First-principles data

formula; space group; system; theory; result; experiment
trigonal AuCuSnBi; P3m1, no. 156; -; GGA-PBEsol; formation energy -0.1 eV per atom; -
orthorhombic Ni₃B; Pnma, no. 62; under an applied pressure of 6 GPa; LDA; volume 9 Å³ per atom; Ni3B (Pnma) at ambient pressure: volume = 9.48 Å³/atom (293 K, diffraction)
K2La2SiC3O12; Pm; +2.25% biaxial strain in the (001) plane; GGA-PBEsol; "longest distance from C to its first shell of neighbours 1.310 Å; strain normal to the (001) plane -3.234 %"; -
cubic K₂TeCl₆; Fm-3m, no. 225; -; HSE06@PBE; calculated band gap 3.0 eV; -